Simulation summary

* B2 AlIr, at p = 1.5 GPa: r2SCAN Fermi-surface average of v_F 5.099 10⁵ m/s, m.p. 2737 K [measured: AlIr (Pm-3m) at ambient pressure: melting point = 2393 K (phase-diagram study by thermal analysis)]
* AuZn₃ (Pm-3m, no. 221), in the AuCu₃ lattice: rSCAN Fermi-surface average of v_F 13.83 10⁵ m/s
* Ag (Fm-3m): SCAN Fermi-surface average of v_F 14.75 10⁵ m/s
* TiCoCu2 (P4mm): PBEsol Fermi-surface average of v_F 2.632 10⁵ m/s, Drude plasma energy ħω_p averaged over directions 3.529 eV, bare in-plane plasma frequency ω_p,ab 4.051 eV, intraband plasma energy for polarisation parallel to the c axis 2.130 eV, orientation-averaged ρλ product 14.81 10⁻¹⁶ Ω m², ρλ figure of merit for basal-plane transport 11.20 10⁻¹⁶ Ω m²
* trigonal BaSi₂, shear strain of +3% between the [11-20] and [0001] directions: PBE (remark: doubtful) Fermi-surface average of v_F 5.444 10⁵ m/s
* AgAl (P6₃/mmc, no. 194), in the CoAl lattice: LDA (remark: doubtful) Fermi-surface average of v_F 8.101 10⁵ m/s
* ordered MnS₀.₅Se₀.₅ (P-6m2, no. 187), at p = 15 GPa: PBEsol Fermi-surface average of v_F 2.536 10⁵ m/s, maximum spin magnetic moment on a single atom 2.116 Bohr magnetons
* BiCaTl (F-43m, no. 216): r2SCAN Fermi-surface average of v_F 5.835 10⁵ m/s
* CeMg (Pm-3m, no. 221): PBE Fermi-surface average of v_F 0.961 10⁵ m/s
* CdSnTe2 (P4mm): LDA (VWN) (remark: doubtful) Fermi-surface average of v_F 4.586 10⁵ m/s
* SbSe3 (P4/mmm), +5.4% shear strain between [001] and [100]: PBEsol (remark: doubtful) Fermi-surface average of v_F 10.53 10⁵ m/s
* Cu₂Li (I4/mmm, no. 139): vdW-DF-C09 (remark: doubtful) Fermi-surface average of v_F 8.060 10⁵ m/s